{"compound": "perovskite lanthanum lutetium oxide", "method": "DFT-HSE06", "calculated direct band gap [eV]": 6.36, "experiment": "optical gap = 5.6 eV (at an unstated temperature, on a single crystal)"}
{"compound": "Li2HgSe2", "space_group": "C2/m", "method": "r²SCAN+rVV10", "minimum optical phonon frequency at q = 0 [cm-1]": 49, "highest phonon frequency at Γ with the non-analytical term correction [cm-1]": 391}
{"compound": "RbZr3C2O2", "space_group": "R-3m", "method": "DFT-r2SCAN", "plasma energy ħω_p (r2SCAN) [eV]": 3.72, "r2SCAN resistivity of a square wire of width 8 nm at 300 K [μΩ-cm]": 28.4, "r2SCAN electron-phonon resistivity at 77 K in the Ziman approximation [μΩ-cm]": 1.36, "r2SCAN relative temperature coefficient of the electron-phonon resistivity, d(ln ρ)/dT, at 300 K [% per K]": 0.48, "Drude relaxation time at 300 K (r2SCAN) [fs]": 16.2, "resistivity anisotropy ρ_max/ρ_min": 191.24}
{"compound": "SrGaSbO", "space_group": "R3m", "method": "DFT-HSE06", "calculated electronic band gap [eV]": 1.67}
{"compound": "BaMg2Cd2", "space_group": "I4/mmm", "method": "DFT-PBEsol", "magnetic moment [μB per atom]": 0.00}
{"compound": "NbIr2B2", "space_group": "P31", "method": "DFT-r2SCAN", "signed spin polarisation of the current (majority +, minority −) [%]": 0.0, "smallest principal plasma frequency [eV]": 1.96, "plasma frequency maximized over polarization directions [eV]": 2.37, "ρ_0λ [10⁻¹⁶ Ω m²]": 25.2, "ρ × λ (best axis) [10⁻¹⁶ Ω m²]": 21.8, "ρ_0λ along the worst transport axis [10⁻¹⁶ Ω m²]": 36.8}
{"compound": "Ti2GeN", "space_group": "P63/mmc", "method": "DFT-r2SCAN", "r2SCAN resistivity of a square wire of width 8 nm at 300 K [μΩ-cm]": 23.1}
{"compound": "CaCuZnP2", "space_group": "P3m1", "method": "r²SCAN+rVV10", "magnetic moment [μB per atom]": 0.00}
{"compound": "calcium pernitride", "space_group": "I4/mmm", "method": "r²SCAN+rVV10", "crystal density [g/cm³]": 3.02, "N(E_F) [per eV per atom]": 0.41}
{"compound": "ScGeH", "space_group": "Pnma", "method": "DFT-r2SCAN", "E_f [eV per atom]": -0.62}
{"compound": "Rb2SrGeO4", "space_group": "P21/m", "method": "DFT-r2SCAN", "crystal density [g/cm³]": 4.32, "signed distance to the hull of all other phases (positive above) [meV atom⁻¹]": 0, "cohesion energy [eV per atom]": 4.51}
{"compound": "Li4Be2AlGe", "space_group": "P-6m2", "method": "DFT-r2SCAN", "crystal density [g/cm³]": 1.98, "cohesion energy [eV per atom]": 2.76, "N(E_F) [per eV per atom]": 0.184}
{"compound": "ThO(CN2)", "space_group": "Cmcm", "method": "DFT-r2SCAN", "magnetic moment [μB per atom]": 0.00}
{"compound": "ScTiN2", "space_group": "R-3m", "method": "DFT-r2SCAN", "r2SCAN resistivity of a square wire of width 8 nm at 300 K [μΩ-cm]": 28.8}
{"compound": "Sc3Ga5O12", "space_group": "Pm", "method": "an optimally tuned hybrid (PBE-based)", "tuned short-range exact-exchange admixture [%]": 26.7, "spatial spread of the Wannier orbital on which the hybrid functional is tuned [Å²]": 0.99}
{"compound": "BiAsF6", "space_group": "R3", "method": "vdW-DF-cx", "E_f [eV per atom]": -2.22}
{"compound": "YThSbTe", "space_group": "R3m", "method": "DFT-r2SCAN", "magnetic moment [μB per atom]": 0.00}
{"compound": "BaPb2As2", "space_group": "P-3m1", "method": "r²SCAN+rVV10", "E_f [eV per atom]": -0.68}
{"compound": "TlHgBr3", "space_group": "Pnma", "method": "r²SCAN, of the electrons alone", "optical anisotropy Δn": 0.133, "n": 2.245}
{"compound": "SrZn2N2", "space_group": "P-3m1", "method": "DFT-r2SCAN", "calculated electronic band gap [eV]": 0.94, "experiment": "band gap = 1.6 eV (powder)"}
{"compound": "Na2PtAs2", "space_group": "P4/mbm", "method": "DFT-r2SCAN", "average volume per atom [Å³/atom]": 19.8}
{"compound": "Cs2PtHg", "space_group": "R3m", "method": "DFT-r2SCAN", "crystal density [g/cm³]": 5.84, "signed distance to the hull of all other phases (positive above) [meV atom⁻¹]": 162, "cohesion energy [eV per atom]": 1.97}
{"compound": "HgReO4", "space_group": "P-1", "method": "DFT-r2SCAN", "crystal density [g/cm³]": 7.10, "signed distance to the hull of all other phases (positive above) [meV atom⁻¹]": -37, "cohesion energy [eV per atom]": 4.65, "experiment": "HgReO4 (phase not stated): density = 7.23 g/cm³"}
{"compound": "KNaSeS2", "space_group": "Cmc21", "method": "r²SCAN+rVV10", "crystal density [g/cm³]": 2.79, "cohesion energy [eV per atom]": 3.06}
{"compound": "CsNdNb2O7", "space_group": "Pmc21", "method": "DFT-r2SCAN", "remark": "4f moments left out", "magnetic moment [μB per atom]": 0.00}
{"compound": "LaHgMo2O8", "space_group": "P-1", "method": "DFT-HSE06", "calculated direct band gap [eV]": 4.12}
{"compound": "ErVO4", "space_group": "I41/a", "method": "DFT-HSE06", "remark": "4f levels left out", "calculated electronic band gap [eV]": 4.27}
{"compound": "Li4Mg3In4Cl14", "space_group": "Cmmm", "method": "r²SCAN+rVV10", "crystal density [g/cm³]": 3.14, "signed distance to the hull of all other phases (positive above) [meV atom⁻¹]": 36, "cohesion energy [eV per atom]": 3.41}
{"compound": "Ni2TiTe2", "space_group": "P-3m1", "method": "DFT-PBE", "calculated electronic band gap [eV]": 0.00}
{"compound": "Hf2ReIr", "space_group": "P4/mmm", "method": "DFT-PBEsol", "smallest principal value of the phonon-limited resistivity tensor at 300 K [μΩ-cm]": 9.44, "resistivity anisotropy ρ_max/ρ_min": 1.57, "phonon-limited electrical resistivity at 77 K from the Ziman formula [μΩ-cm]": 1.89, "phonon-limited TCR at 300 K [% per K]": 0.353, "Drude relaxation time at 300 K [fs]": 31.6, "plasma frequency (PBEsol) [eV]": 3.80}
{"compound": "LaMg2Al", "space_group": "F-43m", "method": "PBEsol with the coupling to phonons", "Sommerfeld constant γ [mJ/(mol K²)]": 3.69}
{"compound": "Na3HSe", "space_group": "Pm-3m", "method": "DFT-r2SCAN", "crystal density [g/cm³]": 2.72, "signed distance to the hull of all other phases (positive above) [meV atom⁻¹]": 24, "cohesion energy [eV per atom]": 2.47}